First-principles data

r2SCAN gives iridium oxide (Ir3O7) (No. 14) a theoretical density of 10.62 g/cm3, an energy above the convex hull of competing phases of 57 meV atom⁻¹, an E_coh per atom of 4.93 eV atom⁻¹ and a density of states at the Fermi level of 0.51 per eV per atom.
HSE06 predicts that Gd3Bi5O12 (I-43m) has a calculated smallest direct band-gap energy E_g,dir of 3.86 eV.
r²SCANh gives In2Ga13RhO24 (P-1) a calculated bandgap of 2.5 eV.
HSE06 predicts that K5Ti4O6F9 (No. 164) has a ΔH_f of -3.2 eV atom⁻¹.
r2SCAN predicts that sodium uranium hafnium phosphide (NaU2Hf4P7) (No. 187) has an average volume per atom of 20 Å^3/atom.
r²SCAN+rVV10 predicts that CuAu-type InGaAs2 has a net magnetization of 0.0 Bohr magnetons per atom.
r2SCAN gives the barium tetratitanate(001) surface (No. 59) a γ_surf of 0.6 J/m².
r2SCAN gives WC-type molybdenum mononitride (No. 187) a modulus of rigidity of 180 GPa and a Young's modulus of 465 GPa. In experiments on MoN (P63mc), the shear modulus is 190 GPa (ultrasonic sound velocities).
HSE06 gives NaB4C2N3 (No. 15) a calculated smallest direct band-gap energy E_g,dir of 3.18 eV.
r²SCAN+rVV10 predicts that LuCoScSbI2 (No. 160) has a theoretical density of 6.57 g/cm3, an energy above the convex hull of competing phases of 79 meV atom⁻¹ and an E_coh per atom of 4.26 eV atom⁻¹.
r2SCAN gives Sr2OsO6 (P42/mnm) a net magnetization of 0.0 Bohr magnetons per atom.
r²SCAN+rVV10 predicts that radium carbonate (No. 59) has a net magnetization of 0.0 Bohr magnetons per atom.